Q: What does OFR2 give for Cr₂CN [No. 59]?
A: The density of states within about 0.4 eV of the Fermi energy is 0.520 states/eV per atom and the E − E(P6̄m2 ordering) is 8.039 meV atom⁻¹.

Q: What does vdW-DF-cx give for MnCs₂F₆ [No. 164] ((0001)-plane biaxial strain: +2%, cell clamped out of plane)?
A: The largest local spin magnetic moment μ_spin is 2.624 μB.

Task: estimate the DFT (PBEsol) result for Sr6AgIn [I4/mmm] (+1.5% uniaxial strain along [110], other dimensions held).
Answer: density of states within about 0.2 eV of the Fermi energy 0.947 states/eV per atom, ΔE vs. the undeformed cell 0.775 meV atom⁻¹ and uniaxial stress (tension positive) 0.485 GPa

Task: estimate the r2SCAN meta-GGA result for Ni₆RhCr [No. 123].
Answer: net spin moment 0.50 Bohr magnetons per atom

Task: estimate the DFT (PBEsol) result for GaAg₂Co₂Sb [No. 187].
Answer: mass density 9.889 g/cc, average distance from each atom to its closest neighbor 2.544 angstrom, a-axis length 4.318 angstrom, unit-cell parameter c 5.461 angstrom and mean Ag-site bond distance (CN = 14) 2.826 angstrom

Q: What does PET-MAD-S 1.6 (machine-learned potential) give for Ga₂Zn₃Se₆ [No. 146]?
A: The lowest q = 0 optical phonon frequency ν_opt (minus sign if imaginary) is 55.39 cm⁻¹.

Task: estimate the PBEsol+DMFT result for SrRhCuGe2 [I-4m2].
Answer: largest long-lived d-shell local moment in the paramagnetic state 0.081 μB, highest instantaneous on-site magnetic moment of the d electrons 1.146 μB and m*/m_band 1.060

Q: What does DFT (PBEsol) give for Au₂Nb₃ [No. 139] ((001) plane strained biaxially by +0.5%)?
A: The density of states within about 0.2 eV of the Fermi energy is 0.672 states/eV per atom, the ΔE vs. the undeformed cell is 0.727 meV atom⁻¹ and the average of the two in-plane principal stresses (tension taken as positive) is 1.466 GPa.

Q: What does TASK give for NaMn3O6 [C2/m]?
A: The largest local spin magnetic moment μ_spin is 3.409 μB.

Q: What does sX-LDA give for Pb₇STe₆ [No. 12] ((001) plane strained biaxially by +1%)?
A: The calculated smallest direct gap is 0.852 eV.

Task: estimate the DFT (PBEsol) result for In2AsPO6 [R3m].
Answer: CBM effective mass 0.50 m₀

Q: What does r2SCAN meta-GGA give for alpha-UO₃ [No. 164]?
A: The cell volume per atom is 12.8 Å³/atom.
Experimentally, UO3 (Pm-3m) has a volume of 18.06 Å³/atom (diffraction).

Task: estimate the DFT (PBEsol) result for NiPt₄Fe₄ [No. 139] (P = 16 GPa).
Answer: cell volume per atom 12.4 Å³/atom

Task: estimate the PET-OMAD-S (machine-learned potential) result for SnBi₂Zr₃ [No. 63].
Answer: incompressibility 89 GPa

Q: What does MEAM (force field) give for D024 TiPt3 [P63/mmc] (+3.38% shear strain between [0001] and [11-20])?
A: The ΔE vs. the undeformed cell is 3.952 meV atom⁻¹ and the shear stress τ is 2.433 GPa.

Q: What does HSE06 hybrid DFT give for rutile NiF2 [P42/mnm]?
A: The net spin moment is 0.00 Bohr magnetons per atom.

Q: What does PBEsol+SOC give for SnLa₄PTe₂ [No. 10]?
A: The density of states within about 0.2 eV of the Fermi energy is 0.392 states/eV per atom.

Task: estimate the HSE06 hybrid DFT result for Sc2S3 [Fddd] (-1.6% uniaxial strain along [001]).
Answer: maximum first-shell bond length around scandium 2.609 angstrom and mean lateral strain ε_lat 0.378 %

Q: What does DFT (PBEsol) give for Bi2RuTiO6 [R-3m] (at 1.5 GPa)?
A: The cell volume per atom is 12.3 Å³/atom.

Q: What does DFT (PBEsol) give for Cu3AuSn6 [R-3m]?
A: The stiffness matrix element C33 is 121.5 GPa, the stiffness matrix element C44 is 27.88 GPa, the Poisson's ratio (Hill) is 0.369, the polycrystalline longitudinal sound velocity is 3.602 km s⁻¹, the transverse wave speed cT in a polycrystalline solid is 1.641 km s⁻¹ and the Debye temperature (elastic) is 199.2 K.

Task: estimate the r2SCAN meta-GGA result for InCuPd₂ [No. 123] ((110) plane strained biaxially by +1%).
Answer: cell volume per atom 15.4 Å³/atom

Q: What does DFT (PBEsol) give for In₂O₃ [No. 12]?
A: The cell volume per atom is 13.2 Å³/atom.
When In2O3 (R-3c) is measured, the volume is 12.61 Å³/atom (diffraction).

Q: What does DFT (PBEsol) give for VCr₂TiC₂ [No. 194]?
A: The mass density is 6.043 g/cc, the average distance from each atom to its closest neighbor is 2.085 angstrom, the a-axis length is 2.849 angstrom, the unit-cell parameter c is 17.74 angstrom and the mean V-site bond distance (CN = 12) is 2.749 angstrom.

Q: What does r2SCAN meta-GGA give for AlCuFe₂C [No. 123] (remark: doubtful)?
A: The cell volume per atom is 11.1 Å³/atom.

Task: estimate the HSE06 hybrid DFT result for MnCrAs₂ [No. 31] ((100) plane strained biaxially by +0.5%) (remark: doubtful: it relaxed to a cell whose proportions differ from the given one's by over 8%).
Answer: cell volume per atom 17.8 Å³/atom

Q: What does r2SCAN meta-GGA give for Ni₃CoPd₂Ir₂Si₄ [No. 25]?
A: The formation enthalpy is -0.54 eV atom⁻¹.

Task: estimate the MACE-MPA-0+D3(BJ) (machine-learned potential) result for ZnSnO2 [Imma].
Answer: cell volume per atom 17.2 Å³/atom

Task: estimate the PBEsol+DMFT result for NiFe₄Mn₅ [No. 123].
Answer: largest long-lived d-shell local moment in the paramagnetic state 3.009 μB and highest instantaneous on-site magnetic moment of the d electrons 3.304 μB

Q: What does HSE06 hybrid DFT give for MgAg2TeSe4 [Cmmm]?
A: The density of states within about 0.4 eV of the Fermi energy is 0.410 states/eV per atom.

Task: estimate the r2SCAN meta-GGA result for AlCr₂Ta₂C₃ [No. 194].
Answer: density of states within about 0.4 eV of the Fermi energy 0.237 states/eV per atom, spin polarization ratio near the Fermi energy 1.76 % and largest local spin magnetic moment μ_spin 1.796 μB

Q: What does rVV10 give for C₁₄H₁₀Br₄FeS₉ [No. 2]?
A: The lowest q = 0 optical phonon frequency ν_opt (minus sign if imaginary) is 13.94 cm⁻¹.

Task: estimate the r2SCAN meta-GGA result for ScAu6Zn [C2/m] (C2/m order) (remark: doubtful: it includes the strain energy of another functional's geometry).
Answer: formation enthalpy -0.31 eV atom⁻¹